compound & symmetry & case & method & result & lab value \\
\hline
Al$_5$BN$_3$P$_3$ & Cm, No. 8 & at 3 GPa & GGA-PBEsol & cell volume per atom 13.5 A^3/atom & - \\
CdZn$_2$SSe$_2$ & P3m1, No. 156 & at 0.5 GPa & GGA-PBEsol & cell volume per atom 22.9 A^3/atom & - \\
VCrS$_4$ & P$\bar{6}$m2, No. 187 & lattice fixed to that of MoCrS$_4$ & r2SCAN+rVV10 & N(E) within ~0.2 eV of E$_F$ 0.346 states/eV per atom; degree of spin polarisation around E$_F$ 57.44 %; largest on-site spin moment 2.381 Bohr magnetons & - \\
Ru$_3$Ir & P$\bar{3}$m1, No. 164 & +2% biaxial strain in (11$\bar{2}$0), no Poisson relaxation & GGA-PBEsol & N(E) within ~0.2 eV of E$_F$ 0.872 states/eV per atom; ΔE vs. the undeformed cell 27.56 meV/atom; half-trace of the in-plane stress tensor (compression negative) 15.76 GPa & - \\
CuAl$_3$ & P$\bar{3}$m1, No. 164 & - & EAM (force field) & polycrystalline shear modulus in the Voigt-Reuss-Hill approximation 28.79 GPa; Hill Young's modulus E$_H$ 77.51 GPa; C$_{11}$ 147.8 GPa; C$_{12}$ 78.84 GPa; C$_{13}$ 58.22 GPa; C$_{33}$ 97.26 GPa & - \\
Na$_2$ReCl$_6$ & Fm$\bar{3}$m, No. 225 & - & WC & largest on-site spin moment 2.127 Bohr magnetons & - \\
ordered Ge$_{0.5}$Si$_{0.5}$O$_2$ & Imm2, No. 44 & - & r²SCAN & maximum first-shell bond length around oxygen 1.730 Å & - \\
SnGe$_2$N$_4$ & Imma, No. 74 & under biaxial strain of +1% in the (001) plane & HSE06@PBE & theoretical band gap E$_g$ 1.69 eV & - \\
Si$_8$C$_5$Ge$_3$ & Pm, No. 6 & at 20 GPa & SevenNet-l3i5 (machine-learned potential) & cell volume per atom 12.2 A^3/atom & - \\
LaPd5 & P6/mmm & -3% biaxial strain in the (0001) plane & SCAN & cell volume per atom 17.6 A^3/atom & unstrained LaPd5 (P6/mmm): volume 17.97 Å³/atom (diffraction) \\
CrNbC2 & R-3m & - & r²SCAN & theoretical band gap E$_g$ 0.00 eV & - \\
TaSbO$_5$ & I4mm, No. 107 & - & SevenNet-0 (machine-learned potential) & cell volume per atom 18.9 A^3/atom & - \\